DFT results

We ran SevenNet-0 (machine-learned potential) on Mg incorporated on the In sublattice (Mg_In) in monoclinic Hf5NbIn2 (C2/m, #12) (site fraction 1/8) (remark: doubtful: it relaxed to a cell whose proportions differ from the given one's by over 8%) and found that its energy of substitution is 0.48 eV.
We ran MACE-MPA-0 (machine-learned potential) on Bi8Te9S3 (Pm) (remark: doubtful: it includes the strain energy of another functional's geometry) and found that its E_form is -0.22 eV atom⁻¹.
In experiments on VO2 (Pnma), the volume is 11.21 Å³/atom (diffraction). We ran r2SCAN meta-GGA on paramontroseite vanadium(IV) oxide (Pnma, #62) and found that its mean atomic volume is 10.5 A^3/atom.
When a (11-20) slab of rhombohedral ordered Ba0.5Sr0.25Ca0.25 (R3m, #160) (6.2 Å thick film) is calculated with rev-vdW-DF2, the electron work function is 2.44 eV.
When a (110) slab of cubic FeCoAl2 (Fm-3m, #225) (8.0 Å thick film) is calculated with DFT (PBEsol), the density of electronic states g(E) within roughly 0.2 eV on either side of the Fermi level is 1.060 states/eV per atom, the spin polarization near the Fermi level is -47.21 % and the max. atomic spin moment ms is 2.068 μB.
We ran DFT (PBEsol) on triclinic C16N8H48Br3Cl (P1, #1) and found that its electron band mass is 1.03 mₑ.
When a (110)-oriented slab of CsH2N (approximately 10 Å thick, indexed in the unit cell of the ordered structure) is calculated with optB88-vdW, the E_vac − E_CBM is 0.61 eV.
When Pt4NaNi11 (Ama2) (far pair) is calculated with r²SCAN+rVV10, the density of electronic states g(E) within roughly 0.4 eV on either side of the Fermi level is 1.027 states/eV per atom, the spin polarization near the Fermi level is -69.60 %, the total spin moment per cell is 20.82 μB, the max. atomic spin moment ms is 0.984 μB and the pair interaction energy (negative = attractive) is 0.034 eV.
We ran PET-OMat-S (machine-learned potential) on a neutral Ni antisite on the Ta site (Ni_Ta) (14-fold site) in orthorhombic Ta4Ni3 (Cmmm, #65) (28-atom supercell, Ni-rich conditions) and found that its formation enthalpy is -0.15 eV.
When Mn incorporated on the Co sublattice (Mn_Co) (site 1 of 3) in monoclinic FeCo3B4 (Pm, #6) (site fraction 1/12) is calculated with r2SCAN meta-GGA, the density of electronic states g(E) within roughly 0.4 eV on either side of the Fermi level is 0.425 states/eV per atom, the spin polarization near the Fermi level is -31.34 %, the total spin moment per cell is 7.093 μB and the max. atomic spin moment ms is 2.167 μB.
We ran DFT (PBEsol) on a (100) slab of orthorhombic TaFeSi (Pnma, #62) (6.1 Å thick film) and found that its calculated Eg is 0.00 eV.
We ran HSE06 hybrid DFT on orthorhombic Y2Ga4ScAlN8 (Amm2, #38) and found that its E_form is -0.98 eV atom⁻¹.
We ran MS-PBEl on tetragonal Cu2CdSnBi2 (P-4m2, #115) and found that its mean atomic volume is 23.2 A^3/atom.
When Hf incorporated on the Sc sublattice (Hf_Sc) (next to 12 Al, 3 La and 1 Sc) in monoclinic LaSc3Al8 (Cm, #8) (site fraction 1/9) is calculated with TM, the density of electronic states g(E) within roughly 0.4 eV on either side of the Fermi level is 0.554 states/eV per atom.
When the (010) surface of Sr2Ag2ZrS5 (C2/m) (7.7 Å film) is calculated with PET-MAD-S 1.6 (machine-learned potential), the γ_surf is 0.64 J m⁻².
We ran r²SCAN+rVV10 on Pb incorporated on the Zn sublattice (Pb_Zn) in kesterite copper zinc tin sulphide (site fraction 1/4) and found that its energy of substitution is 1.95 eV.
When a neutral Ga-on-P antisite in Ga5PSb4 (I-4) (40-atom cell, from the pure elements) is calculated with r2SCAN meta-GGA (remark: doubtful), the formation enthalpy is 1.67 eV.
When the (101) surface of Nb5Mo4Cu (P4/mmm) (9.4 Å film) is calculated with HSE12s, the electron work function is 3.54 eV.
We ran r2SCAN meta-GGA on a (100) slab of orthorhombic AgIn2SbTe2 (Cmc2_1, #36) (13.7 Å thick film) and found that its calculated Eg is 0.56 eV.
We ran HSE06 hybrid DFT on a (110)-oriented slab of Co5Pt4 (t_film ≈ 11 Å, surface ∥ parent {100}_cubic) and found that its magnetic moment per atom is 1.36 μ_B/atom.
We ran BLYP on a (110)-oriented slab of LaZrPd2 (≈7-Å-thick layer with the outermost La substituted by Lu, indices in the ordered crystal's lattice basis) and found that its electron work function is 2.77 eV.
When Se incorporated on the S sublattice (Se_S) in monoclinic KNa2PO3S (Cm, #8) (site fraction 1/4) is calculated with SevenNet-0+D3(BJ) (machine-learned potential), the energy of substitution is 0.61 eV.
We ran DFT-LDA on Ba4SnPbBi5 (Pm) and found that its density of electronic states g(E) within roughly 0.4 eV on either side of the Fermi level is 0.469 states/eV per atom and its enthalpy of mixing ΔH_mix from the P2/m end members Ba4Sn2Bi5 and Ba4Pb2Bi5 is 0.753 meV per atom.
When triclinic YRu4As10P2 (P1, #1) is calculated with DFT (PBEsol), the E_form is -0.49 eV atom⁻¹.